Computed values

formula  space group  functional  remark  result  experiment
Immm LiC(011) with a P4/nmm BiOF(001) overlayer  -  r2SCAN+rVV10 with HSE06 band edges  -  valence-band offset (BiOF minus LiC) -1.28 eV; conduction-band offset (BiOF minus LiC) -1.72 eV  -
P3$_2$21 SiO$_2$(10$\bar{1}$0) with a P4$_2$/mnm Bi$_2$MgO$_6$(101) overlayer  -  r2SCAN+rVV10 with HSE06 band edges  -  valence-band offset (Bi$_2$MgO$_6$ minus SiO$_2$) 0.761 eV; conduction-band offset (Bi$_2$MgO$_6$ minus SiO$_2$) -6.03 eV  -
P6222 NbSi2(0001) on Pm-3m BaSnO3(100)  -  r2SCAN+rVV10 with HSE06 band edges  this method failed a lab check: a barrier's change between two metals on one substrate  Schottky barrier Φ$_n$ -0.668 eV; Schottky barrier Φ$_p$ 3.25 eV  -
I4/mcm Co2B(110) on P4/nbm BaAl2Te4(100)  -  r2SCAN+rVV10  this method failed a lab check: work of separation  ideal work of separation 2.02 J/m^2  -
Amm2 BaTiO$_3$(010)/I$\bar{4}$2d ZnSiAs$_2$(101) junction, coincidence cell 2  -  r2SCAN+rVV10  -  ideal work of separation 0.717 J/m^2; shortest nearest-neighbour distance across the interface 1.94 Å; interface dipole potential step ΔV -0.975 eV  -
P6$_3$mc BeO(10$\bar{1}$0) covered by P$\bar{6}$m2 NbN(10$\bar{1}$1), coincidence cell 2  -  r2SCAN+rVV10 with HSE06 band edges  this method failed a lab check: a barrier's change between two metals on one substrate  Schottky barrier Φ$_n$ 4.70 eV; Schottky barrier Φ$_p$ 4.90 eV  -
R$\bar{3}$m Ba$_3$V$_2$O$_8$(0001) with a R3m MoS$_2$(0001) overlayer  -  r2SCAN+rVV10 with HSE06 band edges  -  valence-band offset (MoS$_2$ minus Ba$_3$V$_2$O$_8$) 0.135 eV; conduction-band offset (MoS$_2$ minus Ba$_3$V$_2$O$_8$) -3.80 eV  -
Fm$\bar{3}$m Al(110)/R$\bar{3}$m NaHoS$_2$(10$\bar{1}$4) junction, coincidence cell 2  -  r2SCAN+rVV10  -  shortest nearest-neighbour distance across the interface 2.33 Å; interface dipole potential step ΔV 0.951 eV  -
Fm$\bar{3}$m RbCl(100) covered by P4/nmm HfSiS(001), coincidence cell 2  -  r2SCAN+rVV10 with HSE06 band edges  this method failed a lab check: a barrier's change between two metals on one substrate  Schottky barrier Φ$_n$ 3.88 eV; Schottky barrier Φ$_p$ 2.41 eV  -
Fm-3m Ag(111) on R-3 ZnTiO3(0001)  -  r2SCAN+rVV10  -  shortest nearest-neighbour distance across the interface 2.64 Å; interface dipole potential step ΔV 0.0429 eV  -
I4/mmm Pt$_2$Si(101)/I4$_1$/amd LuPO$_4$(100) junction  -  r2SCAN+rVV10  -  shortest nearest-neighbour distance across the interface 2.22 Å; interface dipole potential step ΔV 0.219 eV  -
Fm$\bar{3}$m PbS(111) with a R$\bar{3}$m YOF(0001) overlayer  -  r2SCAN+rVV10 with HSE06 band edges  -  valence-band offset (YOF minus PbS) -3.80 eV; conduction-band offset (YOF minus PbS) 2.41 eV  -
bilayer with MoSeS on top of MoS$_2$  -  r2SCAN+rVV10 with HSE06 band edges  this method failed a lab check: barrier for holes  valence-band offset (MoS$_2$ minus MoSeS) 0.0621 eV  -
Pnma LaYO$_3$(100) with an I$\bar{4}$3m Li$_3$NbO$_4$(110) overlayer  -  r2SCAN+rVV10 with HSE06 band edges  -  valence-band offset (Li$_3$NbO$_4$ minus LaYO$_3$) -1.03 eV; conduction-band offset (Li$_3$NbO$_4$ minus LaYO$_3$) -1.90 eV  -
Fm-3m PbSe(100) on Ibam Ba2ZnAs2(010)  -  r2SCAN+rVV10  -  ideal work of separation 0.673 J/m^2; shortest nearest-neighbour distance across the interface 2.97 Å; interface dipole potential step ΔV 1.30 eV  -
Im$\bar{3}$ IrP$_3$(110) with a Fm$\bar{3}$m ThO$_2$(110) overlayer  -  r2SCAN+rVV10 with HSE06 band edges  -  valence-band offset (ThO$_2$ minus IrP$_3$) -3.96 eV; conduction-band offset (ThO$_2$ minus IrP$_3$) 1.38 eV  -
bilayer with ZrNCl on top of phosphorene  -  r2SCAN+rVV10 with HSE06 band edges  this method failed a lab check: barrier for holes  valence-band offset (phosphorene minus ZrNCl) 2.03 eV  -
Fm$\bar{3}$m PbTe(100) with a P2$_1$3 RuSi(100) overlayer  -  r2SCAN+rVV10 with HSE06 band edges  -  valence-band offset (RuSi minus PbTe) -0.0621 eV; conduction-band offset (RuSi minus PbTe) 0.249 eV  -
Im$\bar{3}$m Na(110)/P$\bar{3}$m1 Mg$_3$Sb$_2$(10$\bar{1}$1) junction  -  r2SCAN+rVV10  this method failed a lab check: work of separation  ideal work of separation 0.563 J/m^2  -
F$\bar{4}$3m GaN(110) with a F$\bar{4}$3m CdSe(110) overlayer  -  r2SCAN+rVV10 with HSE06 band edges  -  valence-band offset (CdSe minus GaN) 0.489 eV; conduction-band offset (CdSe minus GaN) -1.12 eV  -
Fm-3m Ir(100) on P4/nmm CaHCl(001)  -  r2SCAN+rVV10  this method failed a lab check: work of separation  ideal work of separation 0.801 J/m^2  -
F$\bar{4}$3m GaSb(110)/I$\bar{4}$2d CuInS$_2$(110) junction  -  r2SCAN+rVV10  -  ideal work of separation 0.646 J/m^2; shortest nearest-neighbour distance across the interface 2.37 Å; interface dipole potential step ΔV -0.335 eV  -
skippenite (Bi2TeSe2)  R-3m  HSE06  -  computed minimum direct energy gap 1.25 eV  Bi2TeSe2 (alloy, R-3m): band gap = 0.25 eV (ARPES at 10-80 K)
P6$_3$mc CdBr$_2$(0001) [4H polytype] with an I4$_1$/a HfGeO$_4$(001) overlayer  -  r2SCAN+rVV10 with HSE06 band edges  -  valence-band offset (HfGeO$_4$ minus CdBr$_2$) -1.02 eV; conduction-band offset (HfGeO$_4$ minus CdBr$_2$) 1.33 eV  -